First-principles data

formula & space group & case & measured & theory & remark & result \\
\hline
tetragonal BiGaPt$_{2}$Zr$_{2}$ & #122 & - & - & r²SCAN+D3(BJ)-ATM & - & volume 21.2 Å³ per atom \\
orthorhombic BaBF$_{5}$ & #31 & - & - & DFT (PBEsol) & - & mean electron effective mass 0.57 electron masses \\
monoclinic AgLa$_{3}$O$_{6}$ & #10 & in the La$_{3}$CuO$_{6}$ lattice & - & GW (G₀W₀@r²SCAN) & - & calculated band gap 2.81 eV \\
tetragonal Ru$_{8}$Si & #139 & +2.4% axial strain in the [110] direction & - & hybrid DFT (HSE06) & - & calculated band gap 0.00 eV \\
Cd4HgSe2Te3 & R3m & - & - & Stillinger-Weber (force field) & - & lowest optical phonon at the zone centre (negative if imaginary) 28.92 cm⁻¹ \\
MnAu6Ag2 & C2/m & - & - & LDA (VWN) & - & density of states within about 0.2 eV of the Fermi level 0.316 states/eV per atom; spin polarisation near the Fermi level -6.08 %; largest spin moment on one atom 4.007 μB \\
tetragonal Mn$_{5}$Hf$_{4}$Y & #123 & - & - & DFT (PBEsol) & - & formation energy -0.04 eV per atom \\
pyrite iridium diselenide & - & - & - & hybrid DFT (HSE06) & - & bulk modulus 156 GPa \\
rhombohedral ScLa$_{2}$Te & #166 & - & - & DFT (PBEsol) & - & volume 32.3 Å³ per atom \\
tetragonal ordered Mg$_{1.5}$Zn$_{0.5}$SnO$_{3}$ & #99 & at a pressure of 1.5 GPa & - & MACE-MPA-0+D3(BJ) (machine-learned potential) & - & volume 14.9 Å³ per atom \\
rhombohedral Ru$_{2}$MnMg & #166 & +1.5% (0001) biaxial strain & - & hybrid DFT (HSE06) & - & net magnetic moment 0.30 μB per atom \\
tetragonal AgRuW$_{2}$ & #123 & - & - & DFT (PBEsol) & - & elastic constant C13 204.8 GPa; elastic constant C33 424.7 GPa; elastic constant C44 162.3 GPa; Poisson's ratio (Hill average) 0.306 \\
L10 iron platinum & - & - & a = 2.72, c = 3.72 Å (tetragonal, primitive tetragonal cell, X-ray powder diffraction); FePt (tetraferroplatinum, tetragonal, P4/mmm): density 15.16 g/cm³ & DFT (PBEsol) & - & lattice constant a 2.683 Å; lattice constant c 3.720 Å; density 15.56 g/cm³; mean distance to the nearest neighbour 2.657 Å; shortest distance from Fe to its first shell of neighbours 2.657 Å; longest distance from Fe to its first shell of neighbours 2.683 Å \\
magnesium aluminate spinel & #227 & - & - & DSH & doubtful: the k-mesh, or the interpolation on it, may be too coarse & onset of strong absorption (10 per μm) 9.191 eV \\
cubic ZnFeMnMo & #216 & in the MoMnFeAl lattice & - & PET-OMat-S (machine-learned potential) & - & bulk modulus 207 GPa \\
monoclinic ordered SbSe$_{1.5}$S$_{0.5}$ & #8 & - & - & TASK & - & calculated band gap 1.62 eV \\
Sr2PbO4 & Cmce & - & - & PBEsol+D3(BJ) & - & highest zone-centre vibration of the computed cell 657.5 cm⁻¹ \\
B2Sb3N4P & I-4m2 & - & - & PET-OMAD-S (machine-learned potential) & - & formation energy 0.36 eV per atom \\
rhombohedral InSbSe$_{2}$ & #160 & - & - & hybrid DFT (HSE06) & - & calculated smallest direct gap 0.527 eV; hole mass (harmonic mean over directions) 0.177 m_e \\
cubic AgLa$_{2}$Si & #225 & - & - & r²SCAN+rVV10 & - & density of states within about 0.2 eV of the Fermi level 0.920 states/eV per atom; mean Fermi velocity 2.521 10⁵ m/s \\
calcium ferrite-type CaAl$_{2}$O$_{4}$ & - & at a pressure of 12 GPa & CaAl2O4 (P21/c) at ambient pressure: volume 12.73 Å³/atom (diffraction) & DFT (PBEsol) & - & volume 8.9 Å³ per atom \\
HfZr4CN4 & R3m & - & - & MACE-MPA-0 (machine-learned potential) & - & lowest optical phonon at the zone centre (negative if imaginary) 80.08 cm⁻¹ \\
ZnSc2SnO6 & R3 & - & - & SevenNet-l3i5 (machine-learned potential) & without LO-TO splitting & highest zone-center phonon frequency 613 cm⁻¹ \\
AlCu6 & C2/m & on the lattice of CoCu6 & - & hybrid DFT (HSE06) & - & calculated band gap 0.00 eV \\